{"formula": "trigonal IrAgCu2Al4", "sg": "P3m1, no. 156", "case": "+0.8% uniaxial strain parallel to [0001]", "xc": "optB88-vdW", "density of states within about 0.2 eV of the Fermi energy [states/eV per atom]": 0.230}
{"formula": "B2 CoGa", "sg": "Pm-3m", "case": "at 20 GPa", "xc": "r2SCAN", "density of states within about 0.2 eV of the Fermi energy [states/eV per atom]": 0.534, "Fermi-surface average of vF [10⁵ m/s]": 2.928}
{"formula": "RuP", "sg": "Pnma", "case": "at 4 GPa", "xc": "vdW-DF3-opt2", "density of states within about 0.2 eV of the Fermi energy [states/eV per atom]": 0.545}
{"formula": "Ca2Au2Cd3", "sg": "C2/m", "xc": "PBEsol", "density of states within about 0.2 eV of the Fermi energy [states/eV per atom]": 0.430}
{"formula": "tetragonal NbMnNi2", "sg": "I4/mmm, no. 139", "case": "same cell size and shape as MoMnNi2", "xc": "r²SCAN+rVV10", "density of states within about 0.2 eV of the Fermi energy [states/eV per atom]": 0.575, "Fermi-surface average of vF [10⁵ m/s]": 4.298, "degree of spin polarisation around EF [%]": -48.47, "maximum local spin moment [μ_B]": 2.777}
{"formula": "Mg7Zn", "sg": "P-6m2", "case": "+0.5% uniaxial strain along [1-100]", "xc": "rVV10", "remark": "doubtful", "density of states within about 0.2 eV of the Fermi energy [states/eV per atom]": 0.338}
{"formula": "rhombohedral Y2CoWO6", "sg": "R-3, no. 148", "xc": "r2SCAN", "remark": "doubtful: the run may have ended in a false, metastable or unconverged electronic or spin state", "density of states within about 0.2 eV of the Fermi energy [states/eV per atom]": 0.554, "degree of spin polarisation around EF [%]": 3.85, "maximum local spin moment [μ_B]": 0.410}
{"formula": "L21 MnPd2In", "xc": "SCAN+rVV10", "density of states within about 0.2 eV of the Fermi energy [states/eV per atom]": 0.400, "Fermi-surface average of vF [10⁵ m/s]": 8.629, "degree of spin polarisation around EF [%]": -16.53, "maximum local spin moment [μ_B]": 4.149, "experiment": "ordered moment 4.3 μB (for Mn, by neutron diffraction)"}
{"formula": "TaW2S4Se2", "sg": "P3m1", "case": "+0.75% biaxial strain in the (0001) plane", "xc": "HSE06+D3(BJ)", "density of states within about 0.2 eV of the Fermi energy [states/eV per atom]": 0.173}
{"formula": "AgAl4", "sg": "R-3m", "case": "-3.6% uniaxial strain along [1-100], other dimensions held", "xc": "PBEsol", "density of states within about 0.2 eV of the Fermi energy [states/eV per atom]": 0.309, "E(ε) − E(0) [meV/atom]": 9.257, "applied uniaxial stress (σ > 0 for tension) [GPa]": -5.781}
{"formula": "tetragonal W3As4", "sg": "I4/mmm, no. 139", "xc": "MN12-L", "density of states within about 0.2 eV of the Fermi energy [states/eV per atom]": 0.530}
{"formula": "Ta2Ir", "sg": "I4/mmm", "case": "-1% uniaxial strain along [001]", "xc": "HSE06", "density of states within about 0.2 eV of the Fermi energy [states/eV per atom]": 0.757, "Fermi-surface average of vF [10⁵ m/s]": 4.386}
{"formula": "cubic titanium monoantimonide (TiSb)", "sg": "P213, no. 198", "case": "same cell size and shape as ZrSb", "xc": "LDA (VWN)", "density of states within about 0.2 eV of the Fermi energy [states/eV per atom]": 0.710}
{"formula": "monoclinic Pd3Si4", "sg": "C2/m, no. 12", "case": "(001)-plane biaxial strain: +2%", "xc": "r2SCAN", "density of states within about 0.2 eV of the Fermi energy [states/eV per atom]": 0.336, "half-trace of the in-plane stress tensor (compression negative) [GPa]": 3.268}
{"formula": "Ni2CoCuSn4", "sg": "P-3m1", "case": "on the lattice of Ni2AuCuSn4", "xc": "PBEsol", "density of states within about 0.2 eV of the Fermi energy [states/eV per atom]": 0.676}
{"formula": "CoCr2Se4", "sg": "C2/m", "case": "-1.5% biaxial strain in the (001) plane", "xc": "vdW-DF-C09", "density of states within about 0.2 eV of the Fermi energy [states/eV per atom]": 0.665, "degree of spin polarisation around EF [%]": 0.56, "maximum local spin moment [μ_B]": 2.942}